Relaxed structures from a DFT study of InGaZnO4 (R3m) with As on 11.1% of the Ga sites (1.4×10²¹ cm⁻³); crystal with Ga and Zn in separate layers, periodic array of neutral dopants, at the undoped r2SCAN lattice

They can include metastable forms, forms that only their symmetry keeps from distorting, and reference structures, such as a clean host or a free molecule. Many lattices were held, and may come from another functional.

A doped cell (1 As, 8 Ga, 9 In, 36 O and 9 Zn atoms), relaxed in r2SCAN on the undoped crystal's lattice:
63
Lattice="-4.966 8.6013 0 9.932 0 0 4.966 -0.9557 -8.5883" pbc="T T T"
O 8.276 6.69 -8.145
O 4.963 0.967 -8.042
O 8.275 0.963 -8.03
O 11.588 0.971 -8.045
O 3.31 3.821 -8.036
O 6.614 3.819 -8.039
O 9.939 3.82 -8.04
O 1.659 6.681 -8.043
O 4.957 6.681 -8.045
Ga 4.973 0.984 -6.063
Ga 8.275 0.958 -6.063
Ga 11.575 0.988 -6.064
O 3.309 1.915 -6.086
O 6.621 1.912 -6.073
O 9.928 1.914 -6.073
Ga 3.311 3.821 -6.066
Ga 6.602 3.803 -6.063
Ga 9.951 3.803 -6.064
O 8.278 4.687 -6.102
O 1.66 4.776 -6.082
O 4.961 4.777 -6.082
Ga 1.684 6.683 -6.061
Ga 4.931 6.685 -6.062
As 8.273 6.694 -6.104
O 3.307 7.65 -6.086
O 0.088 7.694 -6.103
O 6.516 7.705 -6.105
O 1.663 0.957 -4.109
O 4.956 0.954 -4.109
O 8.276 0.952 -4.114
O -0.001 3.832 -4.109
O 3.31 3.82 -4.117
O 6.622 3.832 -4.11
O 1.653 6.688 -4.106
O 4.965 6.688 -4.106
O -1.655 6.69 -4.029
In 6.618 1.915 -3.054
In 9.934 1.915 -3.054
In 3.31 1.914 -3.039
In 1.655 4.776 -3.045
In 4.965 4.777 -3.045
In 8.276 4.771 -3.003
In 3.309 7.644 -3.034
In 0.006 7.65 -3.007
In 6.614 7.651 -3.011
O 3.309 0.017 -1.968
O 6.621 0.012 -1.989
O 9.931 0.011 -1.991
O 1.654 2.867 -1.985
O 4.966 2.867 -1.986
O 8.276 2.858 -1.986
O 0.013 5.726 -1.972
O 3.31 5.725 -1.993
O 6.607 5.727 -1.973
Zn 0.033 0.022 -0.03
Zn 3.308 0.006 -0.007
Zn 6.585 0.024 -0.027
Zn 1.654 2.868 -0.022
Zn 4.963 2.869 -0.023
Zn 8.276 2.87 -0.019
Zn -0.002 5.73 -0.012
Zn 3.31 5.694 -0.037
Zn 6.622 5.73 -0.013

A doped cell at another concentration (Ga3In4Zn4AsO16), relaxed in r2SCAN on the undoped crystal's lattice:
{"group": "R3m", "cell": {"a": 6.621, "c": 25.765}, "sites": [["As", "3a", 0, 0, 0.0672], ["Ga", "9b", 0.0026, 0.5013, 0.0673], ["In", "3a", 0, 0, 0.2769], ["In", "9b", 0.0046, 0.5023, 0.2852], ["O", "3a", 0, 0, 0.1658], ["O", "3a", 0, 0, 0.4034], ["O", "3a", 0, 0, 0.5759], ["O", "3a", 0, 0, 0.9966], ["O", "9b", 0.0087, 0.5043, 0.9911], ["O", "9b", 0.014, 0.507, 0.3986], ["O", "9b", 0.0175, 0.5087, 0.5785], ["O", "9b", 0.1676, 0.3353, 0.4772], ["Zn", "3a", 0, 0, 0.4992], ["Zn", "9b", 0.0051, 0.5025, 0.5018]]}

A doped cell at another concentration (1 As, 3 Ga, 4 In, 16 O and 4 Zn atoms), relaxed in r2SCAN on the undoped crystal's lattice:
28
Lattice="-3.3106 5.7342 0 6.6213 0 0 0 -3.8228 -8.5883" pbc="T T T"
Zn -1.603 -0.988 -8.552
O 1.533 1.027 -8.114
O 0.056 -1.944 -8.015
O 3.325 -1.873 -8.04
O -1.682 0.921 -8.039
Ga 0.197 -2.025 -6.067
Ga 3.257 -1.775 -6.061
O 5.004 -0.978 -6.097
O 1.656 -0.601 -6.099
Ga -1.801 0.933 -6.06
As 1.368 1.122 -6.095
O 3.004 1.734 -6.098
O -1.415 2.728 -6.067
O 4.957 0.922 -4.108
O 1.575 1.002 -4.074
O 0.024 3.847 -4.108
O 3.342 3.805 -4.137
In 4.972 -0.96 -3.06
In 1.645 -0.951 -3.046
In -0.036 1.932 -2.994
In 3.302 1.917 -3.045
O -0.016 -0.012 -1.977
O 3.276 0.02 -2.011
O -1.664 2.872 -1.963
O 1.658 2.886 -1.977
Zn 3.178 0.075 -0.066
Zn 1.66 2.906 -0.018
Zn 3.281 5.71 -0.019

A doped cell (1 As, 8 Ga, 9 In, 36 O and 9 Zn atoms), relaxed in r2SCAN on the undoped crystal's lattice:
63
Lattice="-4.966 8.6013 0 9.932 0 0 4.966 -0.9557 -8.5883" pbc="T T T"
Zn 9.958 1.978 -8.586
Zn 4.981 4.734 -8.567
Zn 3.254 7.599 -8.551
Zn 6.689 1.867 -8.529
O 11.636 1.011 -8.056
O 9.881 3.918 -8.07
O 4.952 6.631 -8.054
O 1.534 6.682 -8.064
O 8.187 6.744 -8.067
O 4.989 0.922 -8.007
O 8.363 0.918 -8.035
O 3.295 3.816 -8.038
O 6.67 3.814 -8
O 10.331 -0.225 -6.07
Ga 8.553 0.804 -6.081
Ga 4.994 0.975 -6.056
Ga 11.528 1.125 -6.063
O 3.33 1.919 -6.082
O 6.683 1.867 -6.099
O 9.934 2.173 -6.087
Ga 3.311 3.813 -6.057
Ga 6.62 3.778 -6.061
Ga 9.909 3.976 -6.068
O 1.666 4.775 -6.087
O 4.963 4.752 -6.09
O 8.279 4.998 -6.08
Ga 1.507 6.639 -6.063
Ga 4.795 6.663 -6.069
As 8.075 6.808 -6.067
O -0.193 7.544 -6.081
O 3.085 7.52 -6.097
O 4.974 0.924 -4.124
O 8.327 0.934 -4.146
O 1.721 0.993 -4.09
O 3.296 3.819 -4.1
O 6.663 3.824 -4.14
O -0.03 3.906 -4.091
O 4.969 6.621 -4.108
O -1.681 6.708 -4.075
O 1.552 6.681 -4.093
In 6.652 1.897 -3.102
In 9.951 1.935 -3.082
In 3.285 7.634 -3.109
In 3.325 1.917 -2.997
In 1.639 4.778 -3.014
In 4.965 4.763 -3.044
In 8.273 4.785 -2.983
In -0.02 7.647 -2.965
In 6.585 7.665 -3.026
O 6.624 0.02 -1.996
O 9.897 0.008 -2.026
O 8.29 2.848 -2
O 5.003 2.866 -1.992
O 6.611 5.732 -1.987
O 3.291 5.754 -2.011
O 3.289 -0.003 -1.945
O 1.651 2.873 -1.938
O -0.01 5.729 -1.934
Zn 9.869 0.008 -0.08
Zn 3.279 5.787 -0.067
Zn 6.496 0.086 -0.034
Zn -1.611 2.865 -0.031
Zn 6.615 5.737 -0.025
